Computed values

- W2Re in Cmmm: MACE-MPA-0 (machine-learned potential) (remark: without LO-TO splitting) top optical phonon 172 cm⁻¹
- Ga2Al2N3P in Cmm2: DFT (LDA) (remark: without LO-TO splitting) top optical phonon 609 cm⁻¹
- VPt4 in I4/m: MS0 (remark: doubtful: it includes the strain energy of another functional's geometry) energy of formation -0.44 eV per atom
- Zr2S3Se in Pm: r²SCAN+rVV10 mean electron mass 0.62 electron masses
- ScAuAg in I4mm, -1% uniaxial deformation along [110]: PET-MAD-S 1.6 (machine-learned potential) lowest optical phonon at the zone centre (negative if imaginary) 105.8 cm⁻¹
- NbGa in Cmcm: DFT (LDA) (remark: doubtful: it includes the strain energy of another functional's geometry) energy of formation -0.36 eV per atom
- double perovskite LiLa2TaO6: MACE-MPA-0 (machine-learned potential) volume 13.3 Å³ per atom
- ScGa3 in Fm-3m: DFT-HSE06 calculated band gap 0.00 eV [measured: ScGa3 (Pm-3m): band gap 0 eV (a metal, no gap)]
- La2PtAl3 in R-3m, at p = 0.5 GPa: WC density of states within about 0.2 eV of the Fermi level 0.550 states/eV per atom
- AgIn3P2Te2 in P-4m2: DFT-HSE06 calculated smallest direct gap 0.754 eV
- LiZrIrGe in F-43m: DFT-PBEsol static permittivity 28.2
- TaGeSb in P4/nmm: DFT-r2SCAN density 10.90 g/cm³, mean distance to the nearest neighbour 2.758 Å, lattice constant a 3.742 Å, lattice constant c 8.166 Å, mean distance from the Ta site to its 9 nearest neighbours 2.835 Å